Simulation summary

Crystal; Space group; System; measured; Theory; Mean atomic volume [Å³ per atom]
3R-molybdenum disulfide; R3m; -; volume = 17.68 Å³/atom (diffraction); optB88-vdW; 18.2
Au5Sn; R32; -1% uniaxial strain along [11-20]; unstrained Au5Sn (R32): volume = 17.88 Å³/atom (diffraction); PBE; 18.9
monoclinic Pd3AgCu2Sn2; Pm; -0.8% equibiaxial strain in (001); -; PBE; 16.3
rhombohedral cobalt aluminide; R-3m; -1% equibiaxial strain in (0001); -; PBEsol; 11.8